Simulation summary

Formula	Space group	Case	Functional	Result	measured
hexagonal NaPdB	No. 187	-	a learned potential, on a structure that the potential relaxed and DFT didn't	volume after relaxation with a machine-learning interatomic potential instead of DFT 16.50 Å³ per atom; E_f (MLIP energy and geometry, not DFT-relaxed) 0.187 eV per atom; energy relative to competing phases from a machine-learning potential, on a geometry optimized with the potential but not with DFT 369 meV per atom	-
NaSnN	P63mc	-	optB86b-vdW	mean atomic volume 17.7 Å³ per atom	volume = 17.44 Å³/atom (220 K, diffraction)
orthorhombic Hg2GeO4	No. 70	-	r2SCAN	ρ 8.60 g/cm3; signed distance to the hull of all other phases (positive above) 2 meV per atom; atomisation energy per atom 3.32 eV per atom	-
rhombohedral LiSn2As2	No. 166	-	r2SCAN	heat of formation -0.29 eV per atom	-
K3CuAg2As2	C2/m	-	r2SCAN	mean atomic volume 26.5 Å³ per atom	-
Pt3GeSi5	Imm2	-	PBE	mean atomic volume 16.8 Å³ per atom	-
monoclinic calcium iodate	No. 14	-	r2SCAN+rVV10	heat of formation -1.15 eV per atom	Ca(IO3)2 (lautarite, P21/c): formation enthalpy = -1.155 eV/atom (298.15 K)
hexagonal BaPtAs	No. 194	-	r2SCAN	net magnetic moment μ 0.00 Bohr magnetons per atom	-
tetragonal ZnV2TeO8	No. 81	wavelength: 1064	at 1064 nm, r2SCAN carried to HSE06's gap by Miller's rule	effective NLO coefficient at 1064 nm for optimised phase-matching angles 3.96 pm/V; phase-matched figure of merit d_eff²/n³ at 1064 nm 2.76 pm²/V²; powder SHG coefficient at 1064 nm 3.87 pm/V; largest nonlinear optical coefficient d at 1064 nm with all waves polarised in the same direction 5.29 pm/V	-
tetragonal CoCuBe2	No. 123	-	r2SCAN	minimum over directions of the r2SCAN phonon-limited resistivity ρ at 300 K 5.55 μΩ-cm; ρ_max/ρ_min over crystal directions in r2SCAN 1.64; phonon contribution to the resistivity at 77 K (Ziman formula, r2SCAN meta-GGA) 0.52 μΩ-cm; phonon-limited (1/ρ)(dρ/dT) at T = 300 K 0.44 % per K; r2SCAN Drude scattering time τ at 300 K 23.2 fs; intraband plasma energy at the r2SCAN level 5.75 eV	-
monoclinic antimony telluroiodide	No. 12	-	r2SCAN+D4	net magnetic moment μ 0.00 Bohr magnetons per atom	-
Na3PO4	R3c	-	r2SCAN	ε∞ 2.26; frequency of the lowest-lying optical mode 41 1/cm; maximum zone-center phonon frequency with LO-TO splitting 1088 1/cm; Pekar factor 1/ε∞ − 1/ε_0 0.303	-